Fe6BeSi in P-6m2; r²SCAN; volume: 11 Å³ per atom
ScPtSi in Pnma; r²SCAN; volumetric mass density: 8.95 g/cc; formation energy ΔEcp relative to the most competing phases: -56 meV atom⁻¹; cohesive energy Ec: 6.06 eV/atom; DOS at EF: 0.36 per eV per atom
NaLi6Ni2N3 in P-3m1; r²SCAN; volume: 12 Å³ per atom
Ag2MoO5 in I41/a; r2SCAN+U; volume: 14 Å³ per atom
Pr2Cd6O8(O2) in C2/m; r²SCAN; volume: 15 Å³ per atom
Fe3Al2 in I41/amd; revTPSS; E_f: -0.2 eV/atom
CrIr2MoO10 in P1, (100) surface plane; r²SCAN; specific surface energy: 0.9 J/m2
CaCdTe2 in P-421m; r²SCAN; E_f: -1.1 eV/atom
Y4CoSi2 in Pnma; r²SCAN; volumetric mass density: 4.65 g/cc; formation energy ΔEcp relative to the most competing phases: 37 meV atom⁻¹; cohesive energy Ec: 4.95 eV/atom; DOS at EF: 0.49 per eV per atom
Ba3SiSe5 in P63mc; r²SCAN; magnetic moment: 0.0 Bohr magnetons per atom
Mo6CrRe2C9 in P-62m; r²SCAN; volumetric mass density: 10.20 g/cc; formation energy ΔEcp relative to the most competing phases: 25 meV atom⁻¹; cohesive energy Ec: 6.81 eV/atom; DOS at EF: 0.17 per eV per atom
Ti2NiAl3 in P63/mmc; r²SCAN; magnetic moment: 0.4 Bohr magnetons per atom
TlCrTe2 in Fd-3m; r2SCAN+rVV10; volumetric mass density: 7.66 g/cc; formation energy ΔEcp relative to the most competing phases: 58 meV atom⁻¹; cohesive energy Ec: 3.15 eV/atom; DOS at EF: 0.45 per eV per atom
LaAg3Sb2 in P4/nmm; r2SCAN+rVV10; volume: 23 Å³ per atom
VNi3P3 in C2/m; r2SCAN+rVV10; volumetric mass density: 6.23 g/cc; formation energy ΔEcp relative to the most competing phases: 49 meV atom⁻¹; cohesive energy Ec: 4.93 eV/atom; DOS at EF: 0.32 per eV per atom
HgCd4Te5 in R3m; GW (G0W0 from HSE06); calculated bandgap: 1.3 eV [expt.: HgCd4Te5 (alloy, F-43m): band gap = 1.05 eV (300 K, optical transmission)]